| Formula | Space group | System | Theory | Result | lab value |
|---|---|---|---|---|---|
| Hf3Ge4 | Cmcm | - | MACE-MPA-0 (machine-learned potential) | atomic volume 18.3 A^3/atom | - |
| pre-perovskite PbTiO3 | I4/m | -1.2% uniaxial strain along [001] | r²SCAN | unit cell dimension a 12.54 angstrom; c 3.744 angstrom; calculated density 6.839 g/cm^3; average nearest-neighbor distance 1.917 angstrom; min. Pb–1NN distance 2.239 angstrom; first-shell Pb bond distance (max.) 2.585 angstrom | unstrained PbTiO3 (I4/m): a = 12.385, c = 3.82 Å (293 K, synchrotron powder diffraction); unstrained PbTiO3 (macedonite, tetragonal perovskite, P4mm): density = 7.82 g/cm³ |